Computed values

When VAg3Te4 [Pmn21, orthorhombic] is calculated with r2SCAN+rVV10, the hole effective mass along the b axis is 0.35 m0, the mh* (∥ a) is 0.39 m0 and the m*h,∥c is 0.89 m0.

We ran r²SCAN on TaTiGaO6 [P42nm, tetragonal] and found that its in-plane (ab) hole effective mass is 1.6 m0 and its m*h,∥c is 2.3 m0.

When MnEuRbO3 [Cmcm, orthorhombic] is calculated with r2SCAN+U, the m*h,∥c is 4.2 m0, the hole effective mass along the b axis is 8.8 m0 and the mh* (∥ a) is 16 m0.

When NbCuCs2S4 [Fddd, orthorhombic] is calculated with r2SCAN+rVV10, the mh* (∥ a) is 1.1 m0, the hole effective mass along the b axis is 8.1 m0 and the m*h,∥c is 32 m0.

We ran r2SCAN+rVV10 on CaN2F2 [C2/m, monoclinic] and found that its mh* (18° from a*) is 12 m0, its hole effective mass along the b axis is 15 m0 and its effective mass of holes at 18° to the c-axis is 18 m0.

When BaMnH9 [P63/mmc] is calculated with r²SCAN, the in-plane (ab) hole effective mass is 14 m0 and the m*h,∥c is 4.0 m0.

We ran r2SCAN+rVV10 on monoclinic zinc chloride and found that its hole effective mass along the b axis is 3.0 m0, its hole mass 19° off the a-axis is 3.1 m0 and its m* of holes at 19° from the normal to (001) is 3.3 m0.

We ran r2SCAN+rVV10 on BaKSeBr [P4/mmm, tetragonal] and found that its in-plane (ab) hole effective mass is 0.51 m0 and its m*h,∥c is 28 m0.

When GaIn2BiSe6 [C2/c, monoclinic] is calculated with r2SCAN+rVV10, the mh* (9° from a*) is 1.1 m0, the effective mass of holes at 9° to the c-axis is 1.6 m0 and the hole effective mass along the b axis is 2.8 m0.

When ordered CaI0.5Br1.5 [P-3m1, trigonal] is calculated with r2SCAN+rVV10, the in-plane (ab) hole effective mass is 3.0 m0 and the m*h,∥c is 0.64 m0.

When PbFr2I2Cl2 [I4/mmm, tetragonal] is calculated with r2SCAN+rVV10, the in-plane (ab) hole effective mass is 0.43 m0.

When MnCa4N4 [P-1, triclinic] is calculated with r²SCAN, the hole eff. mass (28° from [10−1]) is 14 m0, the hole eff. mass (13° from [1−11]) is 24 m0 and the effective mass of holes at 13° to the b-axis is 34 m0.

We ran r²SCAN on Hg7O3Cl2 [Pbcm, orthorhombic] and found that its hole effective mass along the b axis is 1.0 m0, its m*h,∥c is 1.1 m0 and its mh* (∥ a) is 2.3 m0.

When cryolite-type CuNa3F6 [P21/c, monoclinic] is calculated with r²SCAN, the hole effective mass along the b axis is 32 m0.

When C8H6N2O3 [P21/c] is calculated with r2SCAN+rVV10, the hole effective mass along the b axis is 4.3 m0 and the hole mass 2° off the a-axis is 34 m0.

When C6H26N4O10S2 [P-1, triclinic] is calculated with r2SCAN+rVV10, the hole eff. mass (2° from [101]) is 22 m0 and the mh* (10° from b*) is 33 m0.

We ran r2SCAN+rVV10 on Ba3Na3As2P [P-62m, hexagonal] and found that its in-plane (ab) hole effective mass is 0.95 m0 and its m*h,∥c is 0.19 m0.

When Sn4SrSe5 [Immm, orthorhombic] is calculated with r2SCAN+rVV10, the hole effective mass along the b axis is 0.064 m0, the mh* (∥ a) is 0.17 m0 and the m*h,∥c is 0.25 m0.

When Hf2RbBr9 [P2/c, monoclinic] is calculated with r2SCAN+rVV10, the hole mass 16° off the a-axis is 2.9 m0, the hole effective mass along the b axis is 4.4 m0 and the m* of holes at 16° from the normal to (001) is 8.2 m0.

We ran r²SCAN on PuAgAc2O8 [P-1, triclinic] and found that its hole eff. mass (19° from [1−10]) is 2.7 m0, its hole eff. mass (11° from [101]) is 8.4 m0 and its hole eff. mass (25° from [110]) is 14 m0.

When TlGaTe2 (thallium gallium telluride) [I4/mcm, tetragonal] is calculated with r2SCAN+rVV10, the in-plane (ab) hole effective mass is 0.33 m0 and the m*h,∥c is 3.6 m0. As measured, it has a hole mass of 0.73 m_e (Hall effect analysis).

When MnCePb2O6 [C2/m, monoclinic] is calculated with r2SCAN+U, the mh* (11° from a*) is 0.62 m0, the effective mass of holes at 11° to the c-axis is 0.82 m0 and the hole effective mass along the b axis is 1.0 m0.

When GaSbS3 [Pnma, orthorhombic] is calculated with r2SCAN+rVV10, the hole effective mass along the b axis is 0.54 m0, the mh* (∥ a) is 2.4 m0 and the m*h,∥c is 7.6 m0.

We ran r2SCAN+U on NiLa2BaO5 [Immm, orthorhombic] and found that its mh* (∥ a) is 1.0 m0, its m*h,∥c is 2.1 m0 and its hole effective mass along the b axis is 17 m0.